Computed values

PBEsol run on tetragonal CuPt₆Hf (P4/mmm), Pt_Cu⁰, 32-atom simulation cell finished: density of states N(E) averaged over approximately E_F ± 0.4 eV = 0.804 states/eV per atom
r²SCAN+D3(BJ) run on MgGeO3 (P21/m) finished: calculated direct band gap = 3.997 eV [experiment: MgGeO3 (Pbca): optical gap = 5.68 eV (polycrystal, 295 K, diffuse reflectance)]
HSE06 run on theta-Al2Cu (I4/mcm), Na substituting for Al, 6.25% Na finished: density of states N(E) averaged over approximately E_F ± 0.4 eV = 0.294 states/eV per atom
HSE06 run on tetragonal Al₂CS(110) slab (I4̄2d), 8.9 Å thick film finished: specific surface energy = 1.6 J m⁻²
HSE06 run on trigonal Zn₂CdS₂Te (P3m1), v_S⁰ (next to 1 Cd and 3 Zn), 24-site supercell, all Δμ = 0 relative to the elemental phases (remark: doubtful: it includes the strain energy of another functional's geometry) finished: defect formation energy = 3.3 eV
HSE06 run on rhombohedral Ga₆InP₇ (R3), Al_Ga (site 1 of 2), 16.7% Al doping finished: calculated widest gap in the density of states around E_F = 2.310 eV, calculated electronic gap between occupied and empty levels = 2.310 eV
MACE-MPA-0 (machine-learned potential) run on RhPt2Cu8 (C2/m) finished: V/N = 13 Å³/atom
BEEF-vdW run on CdHgZnS3 (P21), (100) surface, 18.1 Å film finished: electron affinity χ = 4.8 eV
optB88-vdW run on monoclinic Mo₃W₂S₅Se₅ (Cm) finished: calculated bandgap energy = 0.9 eV
r2SCAN run on monoclinic NiTiSi₄ (C2/m) finished: cell parameter a = 6.357 Å, length of lattice vector b = 3.670 Å, c = 15.16 Å
PBEsol+SOC run on rhombohedral Ni₃Pt (R3̄m) finished: net magnetization = 0.6 μB/atom [experiment: Ni0.75Pt0.25 (alloy): saturation moment per atom = 0.44 μB]
DD-r²SCANH run on RbK2BiI6 (R3), In substituting for Bi, 1 in 4 finished: calculated widest gap in the density of states around E_F = 4.187 eV, calculated electronic gap between occupied and empty levels = 4.187 eV